Simulation summary

Within r2SCAN, orthorhombic NGO is found to have a longitudinal elastic wave velocity of 6.38 km s⁻¹, a speed of sound (shear) of 3.46 km s⁻¹ and a characteristic Debye temperature Θ of 506 K. Experiment gives it a Debye temperature of 514.2 K (77 K, from elastic constants, ultrasonic elastic constants).

Heusler Pd₂LiGe (#225) was studied in RPBE, where its longitudinal elastic wave velocity equals 4.21 km s⁻¹, its speed of sound (shear) equals 1.87 km s⁻¹ and its characteristic Debye temperature Θ equals 245 K. Experimentally, Pd2LiGe (Fm-3m) has a Debye temperature of 244 K (from the heat capacity's T³ term, on a polycrystal).

Within r²SCAN+D4, C15 Zn₂Zr is found to have a longitudinal elastic wave velocity of 5.36 km s⁻¹, a speed of sound (shear) of 3.16 km s⁻¹ and a characteristic Debye temperature Θ of 410 K. In experiments on it, the Debye temperature is 327 K (cubic Laves, MgCu2 type, calorimetric, low-temperature heat capacity).

OsCa₃LiO₆ (#167) was studied in r2SCAN, where its longitudinal elastic wave velocity equals 6.13 km s⁻¹.

Within optB86b-vdW, BaIrO3 (Pm-3m) is found to have a longitudinal elastic wave velocity of 5.31 km s⁻¹, a speed of sound (shear) of 2.71 km s⁻¹ and a characteristic Debye temperature Θ of 383 K. In experiments on BaIrO3 (3C), the Debye temperature is 335 K (calorimetric, low-temperature specific heat).

barium metal (Ba) (#229) was studied in vdW-DF2, where its longitudinal elastic wave velocity equals 2.15 km s⁻¹, its speed of sound (shear) equals 1.21 km s⁻¹ and its characteristic Debye temperature Θ equals 94.7 K. As measured, it has a longitudinal speed of sound of 2080 m/s (bcc, 293 K), a transverse speed of sound of 1.28 km/s and a Debye temperature of 110 K (bcc).

Within LAK, dimagnesium silicide (Mg₂Si) (#225) is found to have a longitudinal elastic wave velocity of 8.18 km s⁻¹, a speed of sound (shear) of 5.23 km s⁻¹ and a characteristic Debye temperature Θ of 620 K. Experimentally, it has a Debye temperature of 450 K (300 K).

Within revPBE, γ-CuI (F-43m) is found to have a longitudinal elastic wave velocity of 3.10 km s⁻¹, a speed of sound (shear) of 1.63 km s⁻¹ and a characteristic Debye temperature Θ of 174 K. When CuI (F-43m) is measured, the longitudinal speed of sound is 2.797 km/s (zincblende, single crystal, 300 K, Hill average of single-crystal constants, ultrasonic pulse) and the Debye temperature is 165 K (from elastic constants, from the elastic constants measured by Hanson et al.).

Cr (Im-3m) was studied in MS2, where its longitudinal elastic wave velocity equals 7.01 km s⁻¹, its speed of sound (shear) equals 4.52 km s⁻¹ and its characteristic Debye temperature Θ equals 641 K. In the lab, Cr (Im-3m) shows a longitudinal speed of sound of 6.608 km/s (polycrystal, 293 K), a transverse speed of sound of 3.992 km/s (298 K, quasi-isotropic) and a Debye temperature of 630 K (compiled low-temperature limit).

Ga₄Mn (#229) was studied in vdW-DF3-opt2, where its longitudinal elastic wave velocity equals 5.29 km s⁻¹, its speed of sound (shear) equals 3.20 km s⁻¹ and its characteristic Debye temperature Θ equals 407 K. In experiments on it, the Debye temperature is 389 K (cubic PtHg4 type, calorimetric, relaxation calorimetry).

211 MAX phase AlTi₂C was studied in PBEsol, where its longitudinal elastic wave velocity equals 8.63 km s⁻¹, its speed of sound (shear) equals 5.41 km s⁻¹ and its characteristic Debye temperature Θ equals 742 K. Measurements on it find a longitudinal speed of sound of 8500 m/s (211 MAX phase), a transverse speed of sound of 5.3 km/s (by ultrasonic pulse echo, on a polycrystal) and a Debye temperature of 732 K (211 MAX phase, from elastic constants).

rhombohedral Bi2Te3 (R-3m) was studied in r2SCAN, where its longitudinal elastic wave velocity equals 2.27 km s⁻¹, its speed of sound (shear) equals 1.35 km s⁻¹ and its characteristic Debye temperature Θ equals 126 K. When Bi2Te3 (R-3m) is measured, the longitudinal speed of sound is 2600 m/s (bulk reference value), the transverse speed of sound is 1.55 km/s (polycrystal, 300 K, resonant ultrasound) and the Debye temperature is 155 K (calorimetric, low-temperature limit).